Task: estimate the PET-OMAD-S (machine-learned potential) result for Y<sub>2</sub>PdAg (space group Fm-3m).
Answer: mean atomic volume 21.7 Å³/atom

Q: What does PET-OMAD-S (machine-learned potential) give for TiTaMo<sub>4</sub> (space group F-43m)?
A: The mean atomic volume is 16.5 Å³/atom.

Task: estimate the MACE-MPA-0 (machine-learned potential) result for ordered Ta<sub>2</sub>Mo<sub>0.5</sub>W<sub>0.5</sub>Fe (space group P4/mmm) (1/1 superlattice).
Answer: mean atomic volume 15.8 Å³/atom

Q: What does DFT (r2SCAN) give for LaZnAlGaGe (space group P4mm) (2/2 superlattice)?
A: The mean atomic volume is 20.0 Å³/atom.

Q: What does DFT (r2SCAN) give for AgAsS (space group Pnma)?
A: The mean atomic volume is 23.4 Å³/atom.

Q: What does PET-OMAD-S (machine-learned potential) give for Sc<sub>3</sub>Zr (space group P2<sub>1</sub>/m)?
A: The mean atomic volume is 23.2 Å³/atom.

Task: estimate the PET-OMat-S (machine-learned potential) result for MoAl5 (space group P6322).
Answer: mean atomic volume 15.4 Å³/atom
Measurements on MoAl5 (P6322) find a volume of 15.43 Å³/atom (diffraction).

Q: What does r2SCAN+rVV10 give for Ba2SnPbO6 (space group P4/mmm) (2 + 2 superlattice)?
A: The mean atomic volume is 14.8 Å³/atom.

Q: What does MACE-MPA-0 (machine-learned potential) give for Ti<sub>2</sub>Pt<sub>3</sub> (space group Cmcm)?
A: The mean atomic volume is 15.8 Å³/atom.

Task: estimate the HSE06+D3 result for PNBrCl (space group Cm) (2/2 superlattice).
Answer: mean atomic volume 26.9 Å³/atom

Task: estimate the DFT (PBEsol) result for LiSePS (space group Pm).
Answer: mean atomic volume 18.5 Å³/atom

Q: What does DFT (PBEsol) give for TiCoPdIn (space group P4/nmm)?
A: The mean atomic volume is 14.7 Å³/atom.